Simulation summary

a hybrid's calculation of manganese's light (HSE06 ΔSCF on r2SCAN+U's structure, scaled to measurement) run on SrCdB8O14 (Pm), ion: Mn2+, site: Cd finished: photon energy of Mn(II) emission = 2.42 eV
a hybrid's calculation of manganese's light (HSE06 ΔSCF on r2SCAN+U's structure, scaled to measurement) run on LiMgZn2GaO5 (P21), ion: Mn2+ finished: photon energy of Mn(II) emission = 2.29 eV